First-principles data

Formula; Symmetry; expt.; Method; Remark; Result
RhInGa intermetallic; Pnma; -; DFT-r2SCAN; -; "absorption of a small sphere in water (400 to 700 nm) 14 μm²/μm³; absorption of a small sphere in water (700 to 1350 nm) 6.3 μm²/μm³"
BiPO4; I41/amd; -; r²SCAN shifted to the HSE06 gap+SOC; -; "refractive index at 589 nm (across c) 2.01; refractive index at 589 nm (along c) 2.13"
La2ZnPdO6; P21/c; -; r²SCAN shifted to the HSE06 gap; -; "refractive index at long wavelengths 2.46; electronic permittivity 6.05; refractive index at 589 nm 2.62; birefringence at long wavelengths 0.029; birefringence at 589 nm 0.035; Abbe number 11"
LaPt2In5 intermetallic; Immm; -; DFT-r2SCAN; -; "electrons per atom (filled shells, La 5d) 1.9; band centre from the Fermi level (filled shells, La 5d) -2.53 eV; electrons per atom (filled shells, La 4f) 0.2; band centre from the Fermi level (filled shells, La 4f) -1.66 eV; electrons per atom (filled shells, Pt 5d) 9.0; band centre from the Fermi level (filled shells, Pt 5d) -3.65 eV"
La2(HPO3)3; Pnma; -; DFT-r2SCAN; -; "elastic constant (C11) 117 GPa; elastic constant (C12) 44.4 GPa; elastic constant (C13) 56.8 GPa; elastic constant (C22) 94.1 GPa; elastic constant (C23) 29.9 GPa; elastic constant (C33) 148 GPa"
CsGaS2-mC16; -; -; r²SCAN+rVV10; -; "mean Bader basin volume (Cs) 38.6 Å³; mean Bader basin volume (Ga) 12.2 Å³; mean Bader basin volume (S) 34.8 Å³"
Ag2Te3 (silver telluride); Immm; -; r²SCAN+rVV10; -; "mean Bader charge (Ag) 0.15 e; mean Bader charge (Te) -0.10 e"
Zr4CuInC2 (zirconium copper indium carbide); P-6m2; -; DFT-r2SCAN; -; "interband ε2 (0.5 eV) 37; interband ε2 (0.75 eV) 45; interband ε2 (1 eV) 44; interband ε2 (1.25 eV) 24; interband ε2 (1.5 eV) 17; interband ε2 (2 eV) 12"
Mg3V5O4(BO3)4; P1; -; DFT-HSE06; -; computed least direct gap 1.37 eV
CaMgCu intermetallic; P2_1/c; -; DFT-r2SCAN; -; "interband ε2 (0.5 eV) 104; interband ε2 (0.75 eV) 63; interband ε2 (1 eV) 35; interband ε2 (1.25 eV) 22; interband ε2 (1.5 eV) 16; interband ε2 (2 eV) 7.9"
CaLa2NbO6 (calcium lanthanum niobium oxide); R-3; -; r²SCAN shifted to the HSE06 gap; -; "refractive index at long wavelengths 2.21; electronic permittivity 4.88; refractive index at 589 nm 2.91; birefringence at long wavelengths 0.141; birefringence at 589 nm 0.321; onset of direct absorption at 1 per μm 2.09 eV"
C14H20Co3N22O10; P-1; -; DFT-HSE06; -; computed least direct gap 3.94 eV
Nd2BiN; P4/nmm; -; r²SCAN+rVV10; -; "absorption of a small sphere in water (400 to 700 nm) 10 μm²/μm³; absorption of a small sphere in water (700 to 1350 nm) 4.3 μm²/μm³"
YPt4In intermetallic; F-43m; -; DFT-r2SCAN; -; formation energy -0.87 eV/atom
Na2CoGeO4; Pc; -; r²SCAN+U shifted to the HSE06 gap; -; "refractive index at long wavelengths 1.69; electronic permittivity 2.85; refractive index at 589 nm 1.72; birefringence at long wavelengths 0.010; birefringence at 589 nm 0.012; Abbe number 32"
Sc2PdPt9 intermetallic; P4/mmm; -; DFT-r2SCAN; -; "permittivity at 633 nm (ε1) 0.05; permittivity at 633 nm (ε2) 25"
In3AlP4 (indium aluminum phosphide); P-43m; In3AlP4 (alloy, P63mc): band gap = 2.05 eV (nanostructure, 300 K, cathodoluminescence); DFT-HSE06; -; "computed least direct gap 2.01 eV; computed band gap with spin-orbit coupling 1.98 eV"
La6InGa intermetallic; P4/mmm; -; DFT-r2SCAN; -; "permittivity at 633 nm (ε1) -12; permittivity at 633 nm (ε2) 29"
LuTiO3 perovskite; -; -; r²SCAN+U; -; "electron mass (along c) 2.0 m_e; electron mass (along a) 2.9 m_e; electron mass (along b) 7.0 m_e"
La3Mg2Cu4 intermetallic; C2/m; -; DFT-r2SCAN; metallic, and in good metals electrons carry most of the heat; "bulk over shear modulus 3.20; longitudinal sound speed 3.50 km/s; transverse sound speed 1.65 km/s; mean sound speed 1.85 km/s; Debye temperature 195 K; minimum lattice thermal conductivity 0.47 W/(m K)"
Bi3TiSbO9; P2_1; -; DFT-r2SCAN; -; "electron mass (along b) 1.8 m_e; electron mass (at 27° from [10−1]) 2.7 m_e; electron mass (at 18° from [101]) 6.0 m_e"
AgTiF6 (silver titanium fluoride); P-1; -; DFT-r2SCAN; -; "electron mass (at 35° from the normal to the ab plane) 10 m_e; electron mass (at 21° from a) 14 m_e"
FeNiIr2 intermetallic; I4/mmm; -; DFT-r2SCAN; -; "mean Bader basin volume (Fe) 9.2 Å³; mean Bader basin volume (Ni) 9.8 Å³; mean Bader basin volume (Ir) 16.2 Å³"
Cs2Ho2PaS6 (cesium holmium protactinium sulfide); C2/m; -; r²SCAN+rVV10; -; "electron mass (at 10° from the normal to the bc plane) 1.1 m_e; electron mass (along b) 1.2 m_e; electron mass (at 10° from c) 1.2 m_e"